{"compound": "ordered PbTe0.5Se0.5(110) surface", "space_group": "Pmc2_1, #26", "system": "16.1 Å film", "experiment": "bulk PbTe0.5Se0.5 (alloy, Fm-3m): band gap 0.3 eV (300 K, optical gap)", "method": "LDA", "calculated electronic band gap [eV]": 0.27}
{"compound": "HfTiO4", "space_group": "Pmma", "experiment": "HfTiO4 (orthorhombic, Pbcn): optical gap 3.42 eV (film, as deposited, indirect allowed transition, XPS Hf:Ti 0.48:0.52, optical absorption)", "method": "r2SCAN", "calculated electronic band gap [eV]": 2.48}
{"compound": "zinc-blende tin carbide", "method": "GLLB-SC", "calculated electronic band gap [eV]": 1.01}
{"compound": "InGaAl2O6", "space_group": "Cm", "method": "LDA", "calculated electronic band gap [eV]": 2.58}
{"compound": "rock-salt titanium carbide(001) surface", "space_group": "Fm-3m, #225", "system": "8.7 Å film", "method": "LDA", "calculated electronic band gap [eV]": 0.00}
{"compound": "KMgAs(11-20) surface", "space_group": "P6_3mc, #186", "system": "8.9 Å film", "method": "HSE06@PBE", "calculated electronic band gap [eV]": 1.21}
{"compound": "rock-salt lithium fluoride(110) surface", "system": "7.2 Å film", "experiment": "bulk LiF (NaCl structure, Fm-3m): band gap 13.6 eV", "method": "PBE+D3(BJ)", "calculated electronic band gap [eV]": 6.00}
{"compound": "ZnGeBr6", "space_group": "R3, #146", "system": "2D form, 2 layers", "method": "HSE06@PBE", "calculated electronic band gap [eV]": 2.43}
{"compound": "calcium fluoride(111) surface", "space_group": "Fm-3m, #225", "system": "9.4 Å film", "experiment": "bulk CaF2 (Fm-3m): optical gap 11.11 eV (single crystal, synchrotron normal-incidence reflectance)", "method": "PBE", "calculated electronic band gap [eV]": 6.59}
{"compound": "ZrGeSi4N8", "space_group": "P1, #1", "method": "HSE06@PBE", "calculated electronic band gap [eV]": 3.69}
{"compound": "Ti2ZrCN2(110) surface", "space_group": "I4mm, #107", "system": "6.5 Å film", "method": "PBEsol", "calculated electronic band gap [eV]": 0.00}
{"compound": "rock-salt cesium chloride(001) surface", "system": "6.9 Å film", "experiment": "bulk CsCl (Pm-3m): band gap 8.3 eV", "method": "HSE06@PBE", "calculated electronic band gap [eV]": 5.87}
{"compound": "Pb5SeTe4", "space_group": "R-3m", "system": "(11-20) surface, 6.8 Å film", "method": "PBEsol", "calculated electronic band gap [eV]": 0.00}
{"compound": "TaNbO5(100) surface", "space_group": "Pmn2_1, #31", "system": "5.8 Å film", "method": "PBE+rVV10L", "calculated electronic band gap [eV]": 2.27}
{"compound": "chalcopyrite silver gallium selenide", "experiment": "band gap 1.8 eV (chalcopyrite, 298 K)", "method": "PBE", "calculated electronic band gap [eV]": 0.21}
{"compound": "In3Al2GaN6", "space_group": "C2/m, #12", "method": "PBE", "calculated electronic band gap [eV]": 1.15}
{"compound": "zirconium silicate", "space_group": "I4_1/amd, #141", "experiment": "band gap 6.5 eV (body-centred tetragonal, approximate experimental value)", "method": "HSE06@PBE", "calculated electronic band gap [eV]": 6.82}
{"compound": "WMoN(110) surface", "space_group": "Imma, #74", "system": "4.5 Å film", "method": "r2SCAN", "calculated electronic band gap [eV]": 0.00}
{"compound": "ordered Bi2Se0.5S2.5", "space_group": "Pm, #6", "system": "2D form, 3 layers", "method": "HSE06@PBE", "calculated electronic band gap [eV]": 0.89}
{"compound": "ordered BaZr0.5Hf0.5O3", "space_group": "Fm-3m, #225", "method": "r2SCAN", "calculated electronic band gap [eV]": 3.87}
{"compound": "CoPd(10-10) surface", "space_group": "P-3m1, #164", "system": "6.8 Å film", "experiment": "bulk Pd0.5Co0.5 (alloy): band gap 0 eV (metallic, no gap)", "method": "r2SCAN", "calculated electronic band gap [eV]": 0.00}
{"compound": "silver nitrite", "space_group": "Imm2, #44", "system": "2D form, 3 layers", "method": "PBE0@PBE", "calculated electronic band gap [eV]": 3.04}
{"compound": "SnSSe", "space_group": "C2/m, #12", "system": "2D form, 1 layer", "experiment": "SnSSe (alloy, P-3m1): band gap 1.59 eV (nanostructure, diffuse reflectance)", "method": "r2SCAN+D3(BJ)", "calculated electronic band gap [eV]": 1.23}
{"compound": "rhombohedral aluminum carbide(10-11) surface", "space_group": "R-3m, #166", "system": "5.8 Å film", "experiment": "bulk Al4C3 (R-3m): band gap 2.3 eV (single crystal, optical absorption)", "method": "PBEsol", "calculated electronic band gap [eV]": 1.66}
{"compound": "Ge2CSi7", "space_group": "P1, #1", "method": "PBE", "calculated electronic band gap [eV]": 0.00}
{"compound": "Cd2ZnS3(100) surface", "space_group": "C2, #5", "system": "18.0 Å film", "method": "PBE", "calculated electronic band gap [eV]": 1.89}
{"compound": "beryllium chloride", "space_group": "P-3m1, #164", "system": "2D form, 2 layers", "method": "rSCAN", "calculated electronic band gap [eV]": 6.46}
{"compound": "CoAl4(001) surface", "space_group": "I4/m, #87", "system": "5.7 Å film", "method": "optB88-vdW", "calculated electronic band gap [eV]": 0.00}
{"compound": "AgAl4(10-11) surface", "space_group": "R-3m, #166", "system": "5.0 Å film", "method": "vdW-DF2", "calculated electronic band gap [eV]": 0.00}
{"compound": "ordered Hf0.5Zr0.5SiO4", "space_group": "I-4m2, #119", "method": "r2SCAN", "calculated electronic band gap [eV]": 5.40}
{"compound": "ordered In0.5Ga0.5Se", "space_group": "R3m, #160", "method": "HSE06@PBE", "remark": "doubtful: the step to a band edge, which was taken from another method's bands, may not hold here", "calculated electronic band gap [eV]": 0.78}
{"compound": "Bi2FeAlO6", "space_group": "R3, #146", "method": "PBEsol0", "calculated electronic band gap [eV]": 3.84}